Computed values

Li2BaGeSe4 [I-42m]
functional: HSE
mean atomic volume: 25.8 Å^3/atom

B2 MgTl [Pm-3m]
functional: r²SCAN
K_0: 41 GPa

Pr2Pt2In [P4/mbm]
functional: GGA-PBEsol
mean atomic volume: 23.5 Å^3/atom

MgBeSi2P4 [I-4]
functional: r2SCAN+rVV10
enthalpy of formation: -0.43 eV per atom

Suzuki-type Li6MgBr8 [Fm-3m]
functional: HSE
mean atomic volume: 22.2 Å^3/atom

Na4Sr2SiAs4 [Cc]
functional: HSE
computed smallest valence-to-conduction band separation at the same k-point: 1.26 eV
computed E_g^SOC: 1.21 eV
ρ: 3.37 g/cm^3
formation energy ΔE_cp relative to the most competing phases: -13 meV/atom

YHfRh [P4/nmm]
functional: r2SCAN+rVV10
ρ: 9.02 g/cm^3
formation energy ΔE_cp relative to the most competing phases: 51 meV/atom
energy of cohesion: 6.22 eV per atom
DOS at the Fermi level: 1.18 per eV per atom

LaFe2Al8 [Pbam]
functional: r²SCAN
enthalpy of formation: -0.35 eV per atom

La5SiTe4 [I4/m]
functional: the Boltzmann equation for a metal (on r2SCAN's electron-phonon coupling, with PBEsol's spin-orbit correction)
electronic mean free path ℓ at T = 300 K from r²SCAN, with any spin–orbit coupling correction included: 7.2 nm
electron-phonon resistivity ρ_e-ph at T = 300 K: 29.23 μΩ-cm
line resistivity at 8 nm linewidth and 300 K (square cross-section, r2SCAN with any spin-orbit coupling correction): 41.4 μΩ-cm
electron transport relaxation time τ_tr at 300 K (Drude model, r2SCAN, incl. any SOC correction): 11.8 fs
maximum-to-minimum directional resistivity ratio from r2SCAN with any spin-orbit coupling correction: 1.21
minimum over directions of the phonon-limited resistivity ρ at 300 K (r2SCAN, with SOC correction if any): 25.91 μΩ-cm

Hg3BeSe4 [P-43m]
functional: r²SCAN
computed band gap: 0.31 eV

AlGeAs [R3m]
functional: r²SCAN
enthalpy of formation: -0.36 eV per atom

Sc7Ir2Te2 [Imm2], (0 1 0) surface plane
functional: r²SCAN
specific surface energy: 0.79 J m-2

β-lithium gallium oxide
functional: r²SCAN
lattice contribution to the thermal conductivity along a at 300 K (Boltzmann transport, r2SCAN functional): 21.96 W/(m·K)
b-axis κ_l at T = 300 K obtained by solving the BTE with the r²SCAN functional: 20.05 W/(m·K)
c-axis κ_lat at 300 K from first-principles Boltzmann transport (r²SCAN): 23.24 W/(m·K)
MFP below which phonons contribute 50% of κ_lat at 300 K (r²SCAN, BTE): 124.6 nm
isotropic average of the lattice thermal conductivity tensor at 300 K without isotopic disorder (phonon Boltzmann equation, r2SCAN meta-GGA): 22.19 W/(m·K)
four-phonon scattering fraction for heat-carrying modes at 300 K from the Boltzmann transport equation with r2SCAN: 3.7 %
experiment: thermal conductivity 17 W/(m K) (single crystal, 295 K, 3-omega)

Ba4Zr3O10 [I4/mmm]
functional: r2SCAN with the gap of HSE06, with independent particles
max. principal RI (λ = 633 nm): 2.06

monazite-type BiPO4 [P21/c], temperature: 300, mass of: Bi, mass: 88.9
functional: Boltzmann equation in r2SCAN, with Bi's mass set to 88.9
wave-like tunneling fraction of the lattice thermal conductivity at 300 K from the Boltzmann transport equation in r2SCAN with the mass of one element altered: 32.29 %
r2SCAN BTE 4ph share of heat-carrying phonon scattering at T = 300 K with mass substitution on one element: 11.9 %
phonon mean free path at 50% cumulative lattice thermal conductivity at 300 K (BTE, r2SCAN, one element's mass changed): 3.6 nm
BTE-calculated LTC along the a axis at 300 K using r2SCAN with one element assigned a different mass: 2.02 W/(m·K)
r2SCAN lattice thermal conductivity κ_lat in the b direction at 300 K from the Boltzmann transport equation with one element's mass altered: 1.58 W/(m·K)
c-axis lattice thermal conductivity at 300 K from the Boltzmann transport equation in r2SCAN with the atomic mass of one element altered: 1.82 W/(m·K)

Sc4GaS2 [Cmcm]
functional: linear response in r2SCAN
λ_e-ph: 0.46

Cu3Mo2O8(OH)2 [P-1]
functional: HSE
HSE06 BTE mean free path Λ_50 at 50% thermal conductivity accumulation at 300 K: 5.4 nm
4ph share of the total scattering rate of heat-carrying phonons at 300 K (HSE06 phonon BTE): 31.0 %

K3Mo2Br9 [P63/m]
functional: an independent-particle absorption spectrum (r2SCAN+U+rVV10)
photovoltaic efficiency limit for an absorber thickness of 30 nm: 0.4 %

Na2EuGeS4 [I-42m], (1 1 0) surface plane
functional: r²SCAN
specific surface energy: 0.35 J m-2

Cu2Ti3O8 [C2/m]
functional: r2SCAN+U
mean atomic volume: 10.9 Å^3/atom

SrFeTeO6 [C2]
functional: PBEsol+U, on the structure from r2SCAN
optical dielectric constant: 5.17

La4SiO2 [R-3m], (0001) surface plane
functional: r²SCAN
E_vac − E_F: 3.42 eV

ZnBe3Te4 [P-43m]
functional: r2SCAN+rVV10
computed smallest valence-to-conduction band separation at the same k-point: 2.22 eV

CaSc4Au5 [P4/mmm]
functional: r²SCAN
enthalpy of formation: -0.85 eV per atom

NaNi4H8 [C2/m]
functional: r2SCAN, harmonic
highest r2SCAN phonon frequency: 1304 cm^-1
ω_min at cell-doubling q-points (r2SCAN, negative if imaginary): 8 cm^-1
r2SCAN ratio of the top to the bottom of the first phonon gap (1 if gapless): 3.22
volumetric lattice heat capacity C_V/V at 298 K from r2SCAN harmonic phonons: 1.985 MJ/(m³·K)

K3Hg4F12 [Pm], start: r²SCAN
functional: G0W0@r2SCAN
quasiparticle residue Z_F at the Fermi surface in G₀W₀ starting from r2SCAN: 0.483
G0W0/r2SCAN relative band narrowing at E_F: -6 %
occupied quasiparticle bandwidth from one-shot GW on r2SCAN: 6.64 eV

ScNi8P2 [C2/m]
functional: r²SCAN
ρ: 7.51 g/cm^3
formation energy ΔE_cp relative to the most competing phases: 40 meV/atom
energy of cohesion: 4.87 eV per atom
DOS at the Fermi level: 0.65 per eV per atom

BaRu2Ge2 [Fddd]
functional: r²SCAN
mean atomic volume: 21.6 Å^3/atom

enargite-type copper thiophosphate
functional: r²SCAN
ρ: 4.24 g/cm^3
formation energy ΔE_cp relative to the most competing phases: -63 meV/atom
energy of cohesion: 3.72 eV per atom

witherite (barium carbonate)
functional: HSE
net spin moment: 0.00 Bohr magnetons per atom

TmMn6Al6 [Imm2]
functional: r²SCAN
enthalpy of formation: -0.31 eV per atom

ZnSO4 [Cmcm]
functional: r2SCAN+U
mean atomic volume: 11.1 Å^3/atom
experiment: ZnSO4 (Pnma): volume 11.55 Å³/atom (diffraction)